Computed values

Task: estimate the DFT (PBE) result for ordered TaAs0.5P0.5 (Imm2) ((100)-plane biaxial strain: -0.8%) (remark: doubtful: the k-mesh, or the interpolation on it, may be too coarse).
Answer: density of states within about 0.2 eV of the Fermi level 0.125 states/eV per atom

Q: What does PET-OMat-S (machine-learned potential) give for Sr2TiMnO6 (P4/mmm) (remark: not the ground state)?
A: The lowest optical phonon at the zone centre (negative if imaginary) is -32.43 cm⁻¹.

Task: estimate the r2SCAN meta-GGA result for Ta3VO10 (Pm) ((001)-plane biaxial strain: -0.8%).
Answer: mean electron effective mass 2.35 electron masses

Task: estimate the PBE0@PBE result for Li2NbBiO6 (R3) ((0001) biaxial strain, ε∥ = -3%, ε⊥ = 0).
Answer: calculated smallest direct gap 3.766 eV

Task: estimate the DFT-LDA result for VHfTa2Si2 (Amm2) (at 6 GPa).
Answer: volume 15 Å³ per atom

Q: What does r2SCAN meta-GGA give for KScAg4O4 (I-4m2) (at 5 GPa)?
A: The volume is 14 Å³ per atom.

Task: estimate the HSE06 hybrid DFT result for hexagonal Li3P (P63/mmc) ((11-20) biaxial strain, ε∥ = +1%, ε⊥ = 0).
Answer: calculated band gap 1.4 eV

Task: estimate the MACE-MPA-0 (machine-learned potential) result for AuSbO2 (R-3m) (remark: without LO-TO splitting).
Answer: highest zone-center phonon frequency 451 cm⁻¹

Q: What does DFT (PBEsol) give for NbTlAlAs2 (P-4m2)?
A: The density is 6.708 g/cm³, the mean distance to the nearest neighbour is 2.686 Å, the lattice constant a is 3.830 Å, the lattice constant c is 8.000 Å and the mean distance from the Nb site to its 8 nearest neighbours is 2.668 Å.

Task: estimate the DFT (PBE) result for a sheet of GeF4.
Answer: mean electron effective mass 0.75 electron masses

Task: estimate the DFT (PBE) result for CrMoCN (Cm).
Answer: calculated band gap 0.0 eV

Task: estimate the r2SCAN+D3(BJ) result for GaN5O14 (I-4) (at 1.5 GPa).
Answer: lattice constant a 8.832 Å, lattice constant c 5.731 Å, density 2.702 g/cm³, mean distance to the nearest neighbour 1.266 Å, shortest distance from O to its first shell of neighbours 1.133 Å and longest distance from O to its first shell of neighbours 1.342 Å
In experiments on GaN5O14 (I-4) at ambient pressure, a = 9.277, c = 6.115 Å (single crystal, 298 K, single-crystal X-ray diffraction).